Computed values

formula & space group & system & method & atomic volume [Å³ per atom] & experiment \\
\hline
YFe5Ge & #129 & - & DFT-r2SCAN & 14.9 & - \\
CsLi2Sb & #166 & - & r²SCAN+rVV10 & 31.5 & - \\
MgCd3Sb8Si2Br16 & P3m1 & - & r²SCAN+rVV10 & 32.9 & - \\
MgTi4C2N3 & #71 & - & DFT-r2SCAN & 9.8 & - \\
Li3Cu2AlSi2S8 & #28 & - & DFT-HSE06 & 18.9 & - \\
Sr7LaMnNb15O48 & #1 & - & DFT-r2SCAN & 13.1 & - \\
Li2CaZr2N4 & #166 & - & DFT-r2SCAN & 11.5 & - \\
Zr3Pt & #133 & spin polarisation off & DFT-r2SCAN & 21.1 & - \\
NbGa2 & #62 & - & DFT-r2SCAN & 16.1 & - \\
MAB phase manganese aluminum boride & - & - & DFT-r2SCAN & 9.6 & volume = 9.35 Å³/atom (diffraction) \\
BaCa7Cu8N8 & I-4m2 & - & DFT-r2SCAN & 15.7 & - \\
Ge2As2S6ClF & P-1 & - & HSE06+D3 & 23.4 & - \\
CuTi15C6N10 & #229 & spin polarisation off & DFT-r2SCAN & 9.7 & - \\
HfTi3C2S3 & #160 & - & DFT-r2SCAN & 14.9 & - \\
zinc aluminate spinel & #227 & - & DFT-HSE06 & 9.4 & volume = 9.44 Å³/atom (diffraction) \\
Cr2Zr2SiO12 & #15 & - & DFT-r2SCAN & 17.2 & - \\
Ru2TiAl & #51 & - & DFT-r2SCAN & 13.8 & - \\
W9FeAl & Cmmm & - & DFT-r2SCAN & 15.4 & - \\
CsScTeSe & #11 & - & r²SCAN+rVV10 & 32.1 & - \\
TlCa15YSi7O32 & Pm & no spin & PBE0 & 14.0 & - \\
KSnF3 & P213 & - & DFT-r2SCAN & 21.4 & KSnF3 (P-1): volume = 19.00 Å³/atom (293 K, diffraction) \\
Ti6N7 & #8 & - & DFT-r2SCAN & 10.0 & - \\
Ho2ScRu2Si3 & C2/m & - & DFT-r2SCAN & 18.1 & - \\
YCo4Al & #66 & - & DFT-r2SCAN & 14.5 & - \\